Calculated properties

## tetragonal HgLiFrTe<sub>2</sub> (I-4m2, tetragonal)
DFT (PBEsol) results
speed of sound (shear waves, polycrystal): 1.340 km s⁻¹
θ<sub>D</sub> from the mean sound velocity: 137.9 K

## C18H8N4O2 (C2/m)
r2SCAN+D3(BJ) results
remark: doubtful
CBM effective mass: 1.46 m₀

## rhombohedral Al<sub>9</sub>CoRuTa (R3, rhombohedral)
DFT (PBEsol) results
formation energy from the elements: -0.24 eV atom⁻¹

## trigonal In<sub>2</sub>Au<sub>3</sub>PdCa<sub>2</sub> (P3m1, trigonal), ε<sub>biax</sub> = +1% in the (0001) plane
r2SCAN meta-GGA results
cell parameter a: 4.740 Å
c-axis lattice parameter: 9.060 Å
mass per unit volume: 9.488 g/cc
mean nearest-neighbour (NN) spacing: 2.881 Å
distance from palladium to the closest atom in its first coordination shell: 2.795 Å
longest Pd bond length in the first coordination shell: 3.150 Å

## tetragonal Mn<sub>2</sub>TaP<sub>2</sub> (I4/mmm, tetragonal), at the lattice parameters of ZrMn<sub>2</sub>P<sub>2</sub>
PBEsol+SOC results
electronic density of states near the Fermi level (within about 0.2 eV): 0.986 states/eV per atom

## SrAl2O4 (P21), -1.5% biaxial strain in the (100) plane
r2SCAN meta-GGA results
cell parameter a: 5.227 Å
lattice parameter b: 8.681 Å
c-axis lattice parameter: 8.325 Å
mass per unit volume: 3.622 g/cc
mean nearest-neighbour (NN) spacing: 1.857 Å
distance from oxygen to the closest atom in its first coordination shell: 1.741 Å
experiment: SrAl2O4 (P21): a = 8.447, b = 8.816, c = 5.163 Å (diffraction, on the paper's own axes)

## cubic CoRh<sub>3</sub> (Pm-3m, cubic), under uniaxial strain of -1.5% in the [110] direction
SevenNet-l3i5 (machine-learned potential) results
average volume per atom: 13.3 Å³/atom

## orthorhombic Al<sub>2</sub>MoTi<sub>3</sub> (Cmmm, orthorhombic), ε<sub>biax</sub> = -3% in the (100) plane
DFT (PBEsol) results
calculated band-gap energy: 0.00 eV

## tetragonal In<sub>2</sub>NaAgSe<sub>4</sub> (I-42m, tetragonal)
DFT-LDA results
remark: doubtful: it includes the strain energy of another functional's geometry
formation energy from the elements: -0.52 eV atom⁻¹

## monoclinic Au<sub>2</sub>PtLa (C2/c, monoclinic), under an applied pressure of 4.5 GPa
AM05 results
average volume per atom: 20.3 Å³/atom

## trigonal Cd<sub>3</sub>Mg<sub>3</sub>Se<sub>4</sub>Te<sub>2</sub> (P3m1, trigonal)
PET-OMAD-S+D3(BJ) (machine-learned potential) results
formation energy from the elements: -0.70 eV atom⁻¹

## cubic Laves phase Cr<sub>2</sub>Ti, under uniaxial strain of +2.4% in the [111] direction
r2SCAN meta-GGA results
remark: doubtful: the k-mesh, or the interpolation on it, may be too coarse
electronic density of states near the Fermi level (within about 0.2 eV): 0.504 states/eV per atom

## Ag8Ge (I4/mmm)
DFT (PBEsol) results
average volume per atom: 16.7 Å³/atom

## tetragonal Cu<sub>2</sub>NiRh<sub>3</sub> (P4mm, tetragonal)
DFT-LDA results
calculated band-gap energy: 0.00 eV

## monoclinic HfCu<sub>2</sub>SSe<sub>2</sub> (C2/m, monoclinic), under uniaxial strain of +2.4% in the [010] direction
BEEF-vdW results
average volume per atom: 21.2 Å³/atom

## rhombohedral Al<sub>7</sub>Pd<sub>2</sub>Y<sub>3</sub> (R-3m, rhombohedral)
mBEEF results
remark: doubtful: it includes the strain energy of another functional's geometry
formation energy from the elements: -0.80 eV atom⁻¹

## rhombohedral Bi<sub>2</sub>Sr<sub>3</sub>O<sub>8</sub> (R-3m, rhombohedral), at the lattice parameters of Sr<sub>3</sub>V<sub>2</sub>O<sub>8</sub>
evGW0@PBEsol results
calculated band-gap energy: 3.32 eV

## trigonal B<sub>2</sub>PAs (P3m1, trigonal), ε<sub>biax</sub> = -1.2% in the (0001) plane
PET-OMat-S (machine-learned potential) results
average volume per atom: 12.6 Å³/atom

## orthorhombic MgSnSe<sub>2</sub> (Pmmn, orthorhombic)
DSH results
calculated smallest direct gap: 1.418 eV
median ħω of optical transitions: 3.152 eV

## monoclinic Pt<sub>5</sub>Mn<sub>3</sub> (P2/m, monoclinic), (001) plane strained biaxially by +1%, remaining dimensions unchanged
HSE06 hybrid DFT results
electronic density of states near the Fermi level (within about 0.4 eV): 0.364 states/eV per atom
maximum atom-resolved spin moment: 4.335 μB

## orthorhombic BiFe<sub>5</sub>Se<sub>4</sub> (Immm, orthorhombic)
DFT (PBEsol) results
remark: not the ground state; doubtful: it relaxed to a cell whose proportions differ from the given one's by over 8%; without LO-TO splitting
ω<sub>max</sub>(Γ): 304 1/cm

## rhombohedral ordered Sn<sub>0.25</sub>Ge<sub>0.75</sub>Te (R-3m, rhombohedral)
HSE06 hybrid DFT results
calculated band-gap energy: 0.21 eV

## cubic ordered InSnSb<sub>0.25</sub>P<sub>0.75</sub> (P-43m, cubic)
PET-OMAD-S (machine-learned potential) results
formation energy from the elements: 0.33 eV atom⁻¹

## tetragonal NiFr<sub>2</sub>H<sub>4</sub> (I4/mmm, tetragonal), at the lattice parameters of Fr<sub>2</sub>PtH<sub>4</sub>
HSE06 hybrid DFT results
calculated smallest direct gap: 2.550 eV
G<sub>Hill</sub>: 4.56 GPa
Hill Young's modulus E<sub>H</sub>: 11.78 GPa
elastic stiffness c11: 13.80 GPa
elastic stiffness c12: 7.20 GPa
elastic stiffness c13: 5.20 GPa